First-principles data

According to PET-OMat-S (machine-learned potential), ordered BaPd2P0.5As1.5 (space group P4mm) has a VRH shear modulus G of 25.78 GPa, an E_VRH of 67.47 GPa, a single-crystal elastic constant C11 of 123.5 GPa, a single-crystal elastic constant C12 of 23.77 GPa, a single-crystal elastic constant C13 of 42.30 GPa and a single-crystal elastic constant C33 of 73.18 GPa. According to MACE-MPA-0 (machine-learned potential), Pt3PdGe2Si2 (space group Pm) has a VRH shear modulus G of 53.54 GPa and an E_VRH of 144.3 GPa. At the GFN1-xTB (tight binding) level, a 2D slab of WSSe (in-plane strain: -1.6%, biaxial) shows a strain energy Es of 6.560 meV/atom and an average in-plane stress σ2D (+ tensile, − compressive) of -2.231 N/m. At the PBEsol level, InGaAlSb3 (space group P3m1) (remark: doubtful) shows a single-crystal elastic constant C44 of 22.35 GPa, a νH of 0.315, a calculated Vickers hardness (empirical relation) of 3.101 GPa, a polycrystalline P-wave velocity of 3.831 km s⁻¹, a transverse wave speed cT in a polycrystalline solid of 1.992 km s⁻¹ and a Debye temperature from elastic wave velocities of 211.6 K. According to r²SCAN, Ca3BiCl3 (space group Pm-3m) has a heat of formation of -2.1 eV atom⁻¹. According to vdW-DF2, ScB3O6 (space group C2) has a volume of 12 Å³ per atom. At the LDA level, HfZrO4 (space group Pmmn) (-1.6% biaxial strain in the (001) plane) shows a computed minimum direct band gap of 4.278 eV. At the optB88-vdW level, B2 IrAl (space group Pm-3m) (at 2 GPa) (remark: doubtful) shows a DOS near EF (about ±0.2 eV) of 0.267 states/eV per atom. At the PET-OMat-S (machine-learned potential) level, NbNiAl2 (space group I-4m2) shows a VRH shear modulus G of 46.13 GPa, an E_VRH of 124.2 GPa, a single-crystal elastic constant C11 of 186.4 GPa, a single-crystal elastic constant C12 of 135.9 GPa, a single-crystal elastic constant C13 of 99.65 GPa and a single-crystal elastic constant C33 of 177.1 GPa. At the PBEsol level, NaNF6 (space group Fm-3m) shows a lowest q = 0 optical phonon frequency ν_opt (minus sign if imaginary) of -73.07 cm^-1, a mean electronic dielectric constant ε∞ of 1.951, a polarization-averaged long-wavelength refractive index of 1.397 and a Δn (ne − no) of 0.000. At the HSE06@PBE level, ordered W0.5Mo0.5S0.5Te1.5 (space group P3m1) (+1% [1-100] uniaxial strain) shows a computed electronic band gap of 0.8 eV. At the SevenNet-l3i5 (machine-learned potential) level, NaAs (space group P4/mmm) (remark: without LO-TO splitting) shows an ω_max(Γ) of 197 cm^-1. According to rev-vdW-DF2, M-yttrium orthotantalate (space group C2/c) (remark: doubtful: it includes the strain energy of another functional's geometry) has a total energy with respect to the P-4m2 structure of -205.4 meV/atom. According to r²SCAN, B27 titanium monosilicide (under biaxial strain of +2.25% in the (001) plane, other dimensions fixed) has a mean nearest-neighbour (NN) spacing of 2.504 angstrom, a shortest Si nearest-neighbour distance of 2.426 angstrom and a distance from silicon to the furthest atom in its first coordination sphere of 2.786 angstrom. At the PET-OMat-S (machine-learned potential) level, Sn6Pb5Si (space group P1) shows a volume of 38 Å³ per atom. At the LDA level, Pb3Ge2Te5 (space group R-3m) (under biaxial strain of +2% in the (10-10) plane) (remark: doubtful: the gap is so narrow that the bands may be inverted) shows a conduction-band effective mass of 0.11 mₑ. According to PET-MAD-S 1.6 (machine-learned potential), Hf2ZrNb2N5 (space group I4mm) has a VRH shear modulus G of 106.1 GPa, an E_VRH of 276.6 GPa, a single-crystal elastic constant C11 of 406.6 GPa, a single-crystal elastic constant C12 of 218.5 GPa, a single-crystal elastic constant C13 of 98.96 GPa and a single-crystal elastic constant C33 of 472.7 GPa. According to r²SCAN, AlN (space group F-43m) has a conduction-band effective mass of 0.37 mₑ. According to r²SCAN, B1 caesium chloride has a computed minimum direct band gap of 5.559 eV. In experiments on CsCl (CsCl type, Pm-3m), the band gap is 8.3 eV (mostly low-temperature values). According to HSE06@PBE, AgSe (space group Pnma) has a computed minimum direct band gap of 1.022 eV. At the r²SCAN level, CaZrO3 (space group Pnma) (on the lattice of CrZrO3) shows a conduction-band effective mass of 1.68 mₑ. According to LAK, ScGe2BiO6 (space group Amm2) has a DOS near EF (about ±0.2 eV) of 0.405 states/eV per atom. At the PBEsol level, vacancy-ordered double perovskite Cs2SnCl6 (space group Fm-3m) shows a volume of 31 Å³ per atom. As measured, Cs2SnCl6 (Fm-3m) has a volume of 30.77 Å³/atom (diffraction). According to PBE+D3(BJ), ordered NbMoS0.5Se3.5 (space group P3m1) has a volume of 20 Å³ per atom.